Computed values

Q: What does MACE-MPA-0 (machine-learned potential) give for Cd1 Ni1 Pt1 Ti1 in I-4m2?
A: The formation energy from the elements is -0.4 eV per atom.

Task: estimate the vdW-DF-cx result for Al2 Ta3 Zr3 in R32.
Answer: near-Fermi-level density of states (DOS, window half-width ≈ 0.4 eV) 1.204 states/eV per atom

Task: estimate the DFT-PBEsol result for Fe1 La1 Sn2 Ta1 in Cmme (superlattice with a 1 + 1 repeat).
Answer: net magnetic moment μ 0.5 μ_B/atom

Task: estimate the DFT-PBEsol result for TmAl3 in Pm-3m.
Answer: volume per atom 18 Å^3/atom

Task: estimate the r2SCANh result for zinc metasilicate in R3c.
Answer: calculated bandgap energy 5.5 eV

Q: What does MACE-MPA-0 (machine-learned potential) give for Zn2SiGeP2Sb2 in P1 (3 + 3 superlattice)?
A: The volume per atom is 24 Å^3/atom.

Task: estimate the DFT-HSE06 result for RbKCu2C4 in Pmmm (2 + 2 superlattice).
Answer: density 2.504 g cm⁻³, mean nearest-neighbour distance 1.896 angstrom, unit-cell parameter a 4.934 angstrom, lattice parameter b 4.935 angstrom, c lattice constant 16.33 angstrom and average distance between K and its 8 nearest neighbours 3.197 angstrom

Task: estimate the DFT-HSE06 result for Mg2Zn2SSe3 in Cm.
Answer: average distance between Zn and its 4 nearest neighbours 2.469 angstrom

Task: estimate the DFT-r2SCAN result for Mo1 Pt2 in Immm.
Answer: density 17.76 g cm⁻³, mean nearest-neighbour distance 2.731 angstrom, unit-cell parameter a 2.760 angstrom, lattice parameter b 3.961 angstrom, c lattice constant 8.315 angstrom and average distance between Mo and its 12 nearest neighbours 2.773 angstrom
In the lab, it shows a = 2.765, b = 3.938, c = 8.296 Å (diffraction, on the paper's own axes).

Q: What does DFT (LDA) give for beta-cristobalite SiO2 in I-42d?
A: The calculated bandgap energy is 5.6 eV.
Measurements on SiO2 (phase not stated) find a band gap of 9.0 eV (300 K).

Q: What does DFT-r2SCAN give for In1 Ti3 in Pmmn?
A: The volume per atom is 18 Å^3/atom.

Q: What does DFT-HSE06 give for Al2 Ta1 in Pnma?
A: The calculated bandgap energy is 0.0 eV.

Q: What does HISS give for Ba1 Co2 Ga4 Mg2 Sr1 in P4/mmm (superlattice with a 1 + 1 repeat)?
A: The calculated bandgap energy is 0.0 eV.

Q: What does DFT-r2SCAN give for Cr1 Hf2 Zn1 in P4/mmm?
A: The volume per atom is 17 Å^3/atom.

Task: estimate the DFT-PBEsol result for Ag1 Al2 Cu1 Se2 Te2 in C2.
Answer: volume per atom 25 Å^3/atom

Q: What does r2SCAN+SOC give for Ag2 Ba1 Si1 Zn1 in Imm2?
A: The volume per atom is 23 Å^3/atom.